Calculated properties

1. Ga2TeSe, neutral gallium antisite on the tellurium site in a sheet, 32 atoms/cell: r2SCAN+D3(BJ) (remark: doubtful) ionization energy 4.98 eV
2. vanadium monoselenide in Cmcm, orthorhombic: HSE06 hybrid DFT calculated widest gap near the Fermi level 2.423 eV, calculated gap between filled and empty levels 2.423 eV, largest spin moment on one atom 2.598 μB
3. barium calcium oxide BaCaO2 in Pnma, orthorhombic, (010) slab, slab thickness = 3.7 Å: r2SCAN meta-GGA ionization energy 2.42 eV
4. In3Se2S2 in C2/m, monoclinic, (110) slab, slab thickness = 14.8 Å: DFT-LDA electron affinity 5.21 eV
5. MgTiTa intermetallic in P4/nmm, tetragonal, (110) slab, slab thickness = 9.2 Å: HSE06 hybrid DFT calculated band gap 0.00 eV
6. Ir2LaGeP in P4/nmm, tetragonal, neutral vacant iridium site (5-fold site), 30-atom supercell, elemental reference states: DFT (PBEsol) formation energy 1.24 eV
7. Au3In2Sn intermetallic in P21/m, monoclinic: DFT (PBEsol) volume 21.4 Å³/atom
8. scandium manganese titanium oxide Sc2MnTiO6 in R3, rhombohedral: TASK largest spin moment on one atom 4.556 μB
9. silver aluminum telluride in I-42d, tetragonal, iridium-on-silver substitution, 1 out of 10: r2SCAN meta-GGA lattice constant a 6.394 Å, lattice constant c 11.86 Å, mean distance from the doped site to its 4 nearest neighbours 2.589 Å, change in volume per atom -1.330 %
10. barium manganese copper silicide Ba4MnCuSi6 in Fmm2, orthorhombic: SevenNet-0 (machine-learned potential) (remark: not the ground state) volume 25.8 Å³/atom
11. FeRhCu2 intermetallic in I-4m2, tetragonal, (100) slab, slab thickness = 3.7 Å: HSE06 hybrid DFT calculated band gap 0.00 eV
12. hafnium zirconium niobium nitride HfZr2NbN4 in R3m, rhombohedral, (11-20) slab, slab thickness = 7.9 Å: r2SCAN meta-GGA work function 3.24 eV
13. Pd5Au intermetallic in C2/m, monoclinic, (100) slab, slab thickness = 4.5 Å: MACE-MPA-0 (machine-learned potential) surface energy 1.23 J/m2
14. Mg5La6Ag intermetallic in Cmmm, orthorhombic, (010) slab, slab thickness = 16.5 Å: r2SCAN meta-GGA mean distance to the nearest neighbour 3.325 Å, distance between the film's outermost nuclei 13.99 Å, shortest distance between two atoms 3.161 Å
15. Ge2SnTe4 in C2/m, (110) surface, 3.9 Å film: DFT (PBEsol) (remark: doubtful) work function 4.60 eV
16. lanthanum cobalt hydride LaCoH6 in R-3m, rhombohedral, zirconium-on-lanthanum substitution, 1 out of 4: DFT (PBEsol) (remark: doubtful) net spin moment of the cell 0.333 μB, largest spin moment on one atom 0.064 μB
17. In8Rh4Ir2SrBa in P2/m, monoclinic: vdW-DF2 density of states within about 0.4 eV of the Fermi level 0.547 states/eV per atom
18. calcium platinum silicide CaPtSi in P213, cubic, (001) slab, slab thickness = 9.5 Å: r2SCAN meta-GGA mean distance to the nearest neighbour 2.544 Å, distance between the film's outermost nuclei 8.426 Å, shortest distance between two atoms 2.272 Å
19. RbCdInBr6 in P312: DFT-LDA (remark: doubtful: it relaxed to a cell whose proportions differ from the given one's by over 8%) volume 31.5 Å³/atom
20. VNi6In in P4/mmm, neutral In-on-Ni antisite (next to 8 Ni and 4 V), 32-atom cell, from the pure elements: DFT-LDA (remark: doubtful: it includes the strain energy of another functional's geometry) formation energy 1.17 eV
21. lithium yttrium iodide LiYI4 in P2/m, monoclinic: rev-vdW-DF2 (remark: doubtful) hole mass (harmonic mean over directions) 0.839 m_e
22. Zn5MgSe2Te4 in P3m1, trigonal, neutral vacant zinc site (site 2 of 5), 36 atoms/cell: r2SCAN meta-GGA mean outward shift of the defect site's first shell of neighbours -0.179 Å, largest shift of a host atom 0.249 Å
23. barium tungsten oxide Ba3W2O9 in R-3c, rhombohedral: r2SCAN meta-GGA lattice constant a 10.16 Å, lattice constant c 13.99 Å; vs measured: a = 10.13, c = 13.96 Å (diffraction)
24. Sc5Co2Te in Fmmm, Bi substituting for Sc (4-fold site), 1 in 20: r2SCAN meta-GGA density of states within about 0.4 eV of the Fermi level 0.898 states/eV per atom